First-principles data

compound & space group & system & functional & remark & result & expt. \\
\hline
3C-SiC & F-43m & - & GLLB-SC & - & computed E_g^dir 5.595 eV & smallest direct gap = 6.0 eV (3C, 298 K) \\
Hf3Zr2N5 & C2/m & neutral nitrogen self-interstitial, 30-atom cell, μ_i = μ_i(pure element) & PBEsol & doubtful & formation energy 2.8 eV & - \\
(010)-oriented BaAg2TiSe4 surface & I222 & 11.2 Å thick & PBEsol & - & γ_surf 0.2 J/m^2 & - \\
(100)-oriented KLaHf2O6 surface & I-42m & 8.5 Å thick & PBE & doubtful: it includes the strain energy of another functional's geometry & γ_surf 1.2 J/m^2 & - \\
TaNbAsP & Imm2 & (010) surface, 3.4 Å film & vdW-DF-cx & - & CBM depth below vacuum 4.9 eV & - \\
(110)-oriented SiCO4 surface & C2221 & 4.5 Å thick & PBE+D3 & - & CBM depth below vacuum 2.2 eV & - \\
(10-10)-oriented PdNi surface & R-3m & 4.6 Å thick & PBEsol & - & vacuum work function 5.0 eV & - \\
NbNi3 & Pmmn & - & PET-OMat-S (machine-learned potential) & - & V/N 12 A^3/atom & volume = 12.32 Å³/atom (diffraction) \\